monoclinic Ge2 Pd1 W1 (P21) by DFT-LDA → volume 15 Å³ per atom
hexagonal ordered Ga0.5Sc0.5N (P-6m2) by GLLB-SC → computed smallest direct gap 1.264 eV
trigonal Co2 Ni1 Ru3 (P-3m1) by SevenNet-0 (machine-learned potential) → lowest optical phonon at the zone centre (negative if imaginary) 72.84 cm⁻¹
stannite Cu2CdSnS4 (I-42m) by GGA-PBEsol → formation energy -0.4 eV per atom
rhombohedral Cr1 Mn1 O3 (R3) by PET-OMat-S (machine-learned potential) → lowest optical phonon at the zone centre (negative if imaginary) 160.0 cm⁻¹
orthorhombic Co1 Cu1 Ni1 (Imm2) by SevenNet-l3i5 (machine-learned potential) → bulk modulus 220 GPa
rhombohedral C1 Pb1 Si1 Sn1 (R3m) by vdW-DF-C09 → density of states within about 0.2 eV of the Fermi level 0.361 states/eV per atom, mean Fermi velocity 8.267 10⁵ m/s
monoclinic S4 Sn1 V1 (P2/m), +1.6% [001] uniaxial strain by PBE+D3(BJ) → density of states within about 0.2 eV of the Fermi level 0.462 states/eV per atom, spin polarisation near the Fermi level 56.33 %, largest spin moment on one atom 0.792 μB, energy relative to the unstrained cell 1.953 meV/atom, uniaxial stress, positive in tension 2.026 GPa
trigonal Be2 Bi1 Cl1 (P3m1) by PBE+D3(BJ) → lowest optical phonon at the zone centre (negative if imaginary) -220.7 cm⁻¹
tetragonal Co1 Fe2 Pd1 (P4mm), in the unit cell of Fe2CoNi by RPBE → density of states within about 0.4 eV of the Fermi level 0.972 states/eV per atom, spin polarisation near the Fermi level -64.32 %, largest spin moment on one atom 2.884 μB
Cu3In2GaSe6 (P-4m2), +1% biaxial strain in the (001) plane by GGA-PBEsol → lattice constant a 4.084 Å, lattice constant c 16.85 Å, density 5.695 g/cm³, mean distance to the nearest neighbour 2.438 Å, shortest distance from Se to its first shell of neighbours 2.390 Å, longest distance from Se to its first shell of neighbours 2.614 Å
rhombohedral Al1 Br1 N1 Na1 (R3m) by PBE+D3(BJ) → density 2.630 g/cm³, mean distance to the nearest neighbour 2.109 Å, lattice constant a 3.865 Å, lattice constant c 21.07 Å, mean distance from the Na site to its 3 nearest neighbours 2.319 Å
Ge5Si7 (Cm) by GGA-PBEsol → computed band gap 0.3 eV
NdOCl (Cmme) by GGA-PBEsol → volume 18 Å³ per atom; vs expt.: NdOCl (P4/nmm): volume = 18.25 Å³/atom (diffraction)
cubic Ge1 Hf3 O8 (P-43m), +2% (111) biaxial strain by SevenNet-l3i5 (machine-learned potential) → energy relative to the unstrained cell 8.017 meV/atom, mean in-plane stress, positive in tension 5.741 GPa
HfSnO4 (I41/a), at 12 GPa by HSE06@PBE → computed band gap 5.2 eV